Simulation summary

Task: estimate the DFT (r2SCAN) result for RuNi in R-3m.
Answer: V/N 12.2 Å3/atom

Q: What does rSCAN give for rock-salt CaSe?
A: The V/N is 26.1 Å3/atom.

Q: What does DFT (PBEsol) give for fluorite-type LuH2 in Fm-3m?
A: The density of states within about 0.2 eV of the Fermi energy is 0.192 states/eV per atom, the average electron speed at the Fermi level is 7.201 10⁵ m/s, the ħω_p (directional average) is 5.135 eV and the bulk resistivity × MFP, directional mean is 13.73 10⁻¹⁶ Ω m².

Q: What does PW91 give for NbWAl6 in Cmmm?
A: The formation enthalpy is -0.28 eV per atom.

Task: estimate the DFT (PBE) result for WHfC2 in P-6m2.
Answer: V/N 11.7 Å3/atom

Q: What does DFT (PBEsol) give for Mg2ZnO3 in I4/mmm (under biaxial strain of +2.25% in the (001) plane, other dimensions fixed)?
A: The electron band mass is 0.28 mₑ.

When PtSb2 (Pa-3) is measured, the volume is 22.28 Å³/atom (diffraction).
Q: What does DFT-LDA give for pyrite-type PtSb2 in Pa-3?
A: The V/N is 22.4 Å3/atom.

Q: What does DFT (PBEsol) give for NbMo2 in P-3m1?
A: The single-crystal elastic constant C13 is 193.8 GPa, the single-crystal elastic constant C33 is 339.6 GPa, the single-crystal elastic constant C44 is 124.5 GPa, the ħω_p (directional average) is 8.169 eV, the in-plane Drude plasma frequency is 8.087 eV and the Drude plasma frequency for light polarized along c is 8.329 eV.

In the lab, unstrained AuAl2 (Fm-3m) shows a volume of 18.00 Å³/atom (diffraction).
Q: What does EAM (force field) give for fluorite-type AuAl2 (-0.8% (110) biaxial strain)?
A: The V/N is 20.2 Å3/atom.

Q: What does DFT (r2SCAN) give for alpha-GeTe in R3m (-3% uniaxial strain along [1-100])?
A: The mean transverse normal strain is 1.192 %.

Q: What does DFT (PBE) give for TiTaVC2 in R3m?
A: The V/N is 11.7 Å3/atom.

Q: What does DFT-LDA give for TeSe3 in R-3c?
A: The density of states within about 0.2 eV of the Fermi energy is 0.536 states/eV per atom.

Measurements on Na (P63/mmc) find a volume of 37.81 Å³/atom (5 K, diffraction).
Task: estimate the DFT (r2SCAN) result for Na in P63/mmc.
Answer: V/N 37.8 Å3/atom

Measurements on unstrained GeO2 (P42/mnm) find a volume of 9.23 Å³/atom (diffraction).
Task: estimate the DFT (PBEsol) result for rutile GeO2 in P4_2/mnm (-0.5% (001) biaxial strain).
Answer: V/N 9.3 Å3/atom

Task: estimate the DFT (PBE) result for ordered Hf0.5Ti0.5Si in P4/mmm.
Answer: density of states within about 0.2 eV of the Fermi energy 0.273 states/eV per atom and average electron speed at the Fermi level 3.279 10⁵ m/s

In the lab, Hf (hex, P63/mmc) at ambient pressure shows a Debye temperature of 252 K.
Q: What does DFT (PBEsol) give for α-Hf (at a pressure of 3 GPa)?
A: The elastic-constant Debye temperature T_D is 242.7 K.